Computed values

Within hybrid DFT (HSE06), Ba4SrO5 (R-3m) is found to have a theoretical band gap Eg of 3.50 eV.
Within hybrid DFT (HSE06), tetragonal HgAu2SiS4 (I-42m) is found to have a theoretical band gap Eg of 0.69 eV.
monoclinic CaMgF4 (P2/c) was studied in DFT (r2SCAN), where its theoretical band gap Eg equals 7.96 eV.
Within hybrid DFT (HSE06), rhombohedral Na2CoGaO4 (R-3m) is found to have a theoretical band gap Eg of 4.27 eV.
Within hybrid DFT (HSE06), CaV4O9 (P4/n) is found to have a theoretical band gap Eg of 4.03 eV.
Within hybrid DFT (HSE06), cubic LiTl2GaF6 (Fm-3m) is found to have a theoretical band gap Eg of 5.36 eV.
cubic LaRhTe (F-43m) was studied in hybrid DFT (HSE06), where its theoretical band gap Eg equals 1.25 eV.
Within hybrid DFT (HSE06), NaReO4 (P21/c) is found to have a theoretical band gap Eg of 5.79 eV.
Within hybrid DFT (HSE06), orthorhombic RbCuO2 (Cmcm) is found to have a theoretical band gap Eg of 3.02 eV.
Li3BiO4 (P2/c) was studied in hybrid DFT (HSE06), where its theoretical band gap Eg equals 3.06 eV.
CuMnGaSe3 (I-42d) was studied in hybrid DFT (HSE06), where its theoretical band gap Eg equals 1.89 eV.
Within DFT (r2SCAN), trigonal K2Ag3Pb2O6 (P-31m) is found to have a theoretical band gap Eg of 0.00 eV.
orthorhombic Cs2PdBi2 (Cmcm) (start: r²SCAN) was studied in GW (G0W0@r2SCAN), where its theoretical band gap Eg equals 1.26 eV.
alpha-GaPO4 was studied in evGW0, where its theoretical band gap Eg equals 8.71 eV. In the lab, it shows a band gap of 7.1 eV.
hexagonal Cs3OCl (P6_3/mmc) was studied in DFT (r2SCAN), where its theoretical band gap Eg equals 2.31 eV.
Ti2GaN (P63/mmc) was studied in DFT (PBEsol), where its theoretical band gap Eg equals 0.00 eV.